{"compound": "Hf₂N₂O", "space_group": "C2/m, no. 12", "method": "DFT-r2SCAN", "volume [Å³ per atom]": 12}
{"compound": "Sc₅SiSe₄S", "space_group": "C2/m, no. 12", "system": "(001) in-plane biaxial strain of -2%", "method": "PET-OMAD-S (machine-learned potential)", "volume [Å³ per atom]": 20}
{"compound": "Cu₂Ni₄Co", "space_group": "C2/m, no. 12", "method": "DFT-r2SCAN", "volume [Å³ per atom]": 11}
{"compound": "GeSe₂", "space_group": "Fdd2, no. 43", "system": "(100) in-plane biaxial strain of -1.2%", "method": "DFT-r2SCAN", "volume [Å³ per atom]": 30}
{"compound": "Cs₂GeClBr₃", "space_group": "Immm, no. 71", "system": "(001) in-plane biaxial strain of -1%", "method": "DFT-r2SCAN", "volume [Å³ per atom]": 37}
{"compound": "Au3InBi", "space_group": "P3m1", "method": "DFT-r2SCAN", "volume [Å³ per atom]": 23}
{"compound": "TeI₄", "space_group": "I4₁/amd, no. 141", "system": "(001) in-plane biaxial strain of +1.2%", "method": "HSE06+D3", "volume [Å³ per atom]": 45}
{"compound": "Cr3Si-type Nb₃Si", "system": "(001) in-plane biaxial strain of -2.25%", "method": "r²SCAN+rVV10", "volume [Å³ per atom]": 16, "observed": "unstrained Nb3Si (Pm-3m): volume 18.79 Å³/atom (diffraction)"}
{"compound": "beta-WB", "method": "HISS+SOC", "volume [Å³ per atom]": 10, "observed": "WB (I41/amd): volume 10.27 Å³/atom (diffraction)"}
{"compound": "C16H28CuN2O2", "space_group": "C2/c", "method": "rVV10", "volume [Å³ per atom]": 9, "observed": "volume 9.14 Å³/atom (173 K, diffraction)"}
{"compound": "MgCr₄", "space_group": "I4/m, no. 87", "method": "DFT-PBEsol", "volume [Å³ per atom]": 12}
{"compound": "ordered Ba₀.₅Sr₀.₅SeO₄", "space_group": "P-3m1, no. 164", "method": "DFT-PBEsol", "volume [Å³ per atom]": 18}